Within RPBE, Ge₃Ni₂Pt₂Si in Pm (+2.4% [010] uniaxial strain) is found to have a density of states within about 0.2 eV of the Fermi level of 0.329 states/eV per atom. MgO₄Sc₂ in I4/mmm was studied in PBEsol, where its hole mass (harmonic mean over directions) equals 1.054 m_e. O₉Pb₃TiZr₂ in Cmmm was studied in PBEsol, where its energy of formation equals -2.49 eV/atom. As measured, KTaO3 (Pm-3m) has a volume of 12.69 Å³/atom (298 K, diffraction). Within PBEsol, potassium tantalum oxide in Cmcm is found to have a volume of 19.7 Å³/atom. Sr2PbSnO6 in P4/mmm was studied in SevenNet-l3i5 (machine-learned potential), where its lowest optical phonon at the zone centre (negative if imaginary) equals -99.09 cm⁻¹. Mo₃ReS₈ in Imm2 was studied in GFN1-xTB (tight binding) (remark: doubtful: it relaxed to a cell whose proportions differ from the given one's by over 8%), where its volume equals 17.7 Å³/atom. Within PBEsol, Bi₄CaCd₄Sr in P2/m (-3% biaxial strain parallel to (001)) is found to have a volume of 29.6 Å³/atom. Within PBE, Ga7P4As2Sb in R3m (+1.5% uniaxial strain along [0001]) is found to have an energy relative to the unstrained cell of 1.929 meV/atom and a uniaxial stress, positive in tension of 1.866 GPa. Within PET-MAD-S 1.6 (machine-learned potential), Ga2Al2N3Sb in Pm is found to have an energy of formation of -0.54 eV/atom. Ba₂NiO₆Tl₂ in Aea2 was studied in PBE+U, where its energy of formation equals -1.80 eV/atom. Within HSE06, As₂Ga₃N in P3m1 is found to have a computed band gap of 0.00 eV. silver fluorosilicate in Fm3̄m was studied in SevenNet-0 (machine-learned potential), where its shear modulus (Hill average) equals 5.88 GPa, its Young's modulus (Hill average) equals 16.31 GPa, its elastic constant C11 equals 32.36 GPa, its elastic constant C12 equals 19.95 GPa, its elastic constant C44 equals 5.67 GPa and its Poisson's ratio (Hill average) equals 0.387. Within SevenNet-l3i5 (machine-learned potential), Mo₂NbP₄Ta in P3m1 (+1.8% [11̄00]/[0001] shear strain) is found to have an energy relative to the unstrained cell of 2.190 meV/atom and a shear stress of 2.533 GPa. Ga4Se3S in R3m was studied in PBE+D3(BJ), where its energy of formation equals -0.59 eV/atom. Within PBE, CoGa₂Te₄ in P4̄2m is found to have a volume of 30.3 Å³/atom. Experiment gives Zn3V2O8 (Cmce) a band gap of 2.96 eV (powder, UV-vis absorption edge with integrating sphere). alpha-trizinc divanadate was studied in PBE0, where its computed smallest direct gap equals 5.066 eV. Within PBEsol, AgSn2 in I4/mmm is found to have an energy of formation of 0.00 eV/atom. MoRu in P6̄m2 (-3.6% biaxial strain parallel to (0001)) was studied in PBE, where its density of states within about 0.2 eV of the Fermi level equals 0.791 states/eV per atom, its mean Fermi velocity equals 5.864 10⁵ m/s, its energy relative to the unstrained cell equals 77.01 meV/atom and its mean in-plane stress, positive in tension equals -25.08 GPa. In the lab, PbTiO3 (P4mm) shows a bulk modulus of 81.56 GPa. cubic perovskite lead titanium oxide (optimization started from an orthorhombic Pmmm cell) was studied in LDA, where its bulk modulus equals 207 GPa. Within PET-OMAD-S (machine-learned potential), Hf2ZrC3 in Immm is found to have a volume of 12.4 Å³/atom. Sc2Ga2AlN5 in R3m (on the lattice of Sc2In2AlN5) was studied in PBEsol, where its mean electron mass equals 0.32 m_e. InGe2SbTe5 in P3m1 was studied in SCAN (remark: doubtful: the gap is so narrow that the bands may be crossed or inverted), where its computed band gap equals 0.08 eV. Sr2TiRuO6 in I4/m was studied in MACE-MPA-0 (machine-learned potential), where its elastic constant C11 equals 236.1 GPa, its elastic constant C12 equals 107.2 GPa, its elastic constant C13 equals 117.5 GPa, its elastic constant C33 equals 257.5 GPa and its elastic constant C44 equals -53.45 GPa. Ag₂CoCu in P2/m (using the CoNi₂Cu cell parameters) was studied in PBEsol, where its mean distance to the nearest neighbour equals 2.440 Å and its mean distance from the Ag site to its 12 nearest neighbours equals 2.466 Å. Within HSEsol, MoCrO5S in Pm (-1% biaxial strain in the (001) plane) is found to have a computed band gap of 2.14 eV. Within HSE06, Nb₂O₈TiV in Cm ((001) in-plane biaxial strain of -2.4%, no out-of-plane cell relaxation) is found to have a net moment of 0.17 μB/atom. Experimentally, C (diamond, Fd-3m) at ambient pressure has an electron mass of 0.386 m_e (single crystal, conductivity, time-resolved cyclotron resonance). Within LDA, cubic diamond (carbon) (at a pressure of 4 GPa) is found to have a mean electron mass of 0.40 m_e. CrTiCN in R3m (-3% biaxial strain in the (0001) plane, other dimensions held) was studied in PBEsol, where its mean distance to the nearest neighbour equals 2.007 Å, its shortest distance from N to its first shell of neighbours equals 2.050 Å and its longest distance from N to its first shell of neighbours equals 2.061 Å. Ge₃N₄O₂Si in P1 was studied in PBE (remark: doubtful), where its hole mass (harmonic mean over directions) equals 2.658 m_e. Within PBEsol, hafnium zirconate in P4̄m2 (+6.75% [001]/[110] shear strain) is found to have a lowest optical phonon at the zone centre (negative if imaginary) of 110.7 cm⁻¹, a mean electronic relative permittivity of 5.327 and a long-wavelength refractive index (mean over directions) of 2.308. LiNbSe₃ in R3̄c was studied in PET-OMAD-S (machine-learned potential), where its energy of formation equals -0.70 eV/atom. Within PBE+D3(BJ), Ga₇InSe₈ in P3m1 (+1.2% [11̄00]/[0001] shear strain) is found to have a hole mass (harmonic mean over directions) of 0.192 m_e, an energy relative to the unstrained cell of 0.135 meV/atom and a shear stress of 0.131 GPa.